crystal  space group  system  functional  mean atomic volume [Å3/atom]  experimental value
BaWSiN4  I-4  -  hybrid DFT (HSE06)  17.7  -
RbAgMnF7  P-31c, trigonal  -  r2SCAN+U  13.8  -
Ti4ReAl3  I4/mmm  -  DFT (r2SCAN)  15.7  -
mixed-valence perovskite CsAuBr3  -  -  r2SCAN+rVV10  33.2  -
LuHf2TaO8  Fmm2, orthorhombic  -  DFT (r2SCAN)  11.5  -
LiLaSiO4  I-4, tetragonal  -  hybrid DFT (HSE06)  12.3  -
ScMnCo2  Fm-3m, cubic  -  DFT (r2SCAN)  13.2  -
K2HgPdF6  R-3, rhombohedral  -  DFT (r2SCAN)  16.3  -
PdTiF6  R-3, rhombohedral  -  r2SCAN+rVV10  12.8  -
Fe5Co2P  I4/mmm, tetragonal  -  DFT (r2SCAN)  11.4  -
Cu2TiAl  P4/mmm, tetragonal  no spin  DFT (r2SCAN)  13.4  Cu2TiAl (Fm-3m): volume 13.66 Å³/atom (diffraction)
Au3P3H4  C2/c, monoclinic  -  DFT (r2SCAN)  22.3  -
La2TeCl2  R-3m, rhombohedral  -  r2SCAN+rVV10  31.2  -
KLiTe  P63/mmc, hexagonal  -  DFT (r2SCAN)  31.2  KLiTe (P4/nmm): volume 30.12 Å³/atom (diffraction)
La2NiSn4  Amm2, orthorhombic  -  DFT (r2SCAN)  26.4  -
KAu2Al2  I4/mmm, tetragonal  -  DFT-PBE  22.8  -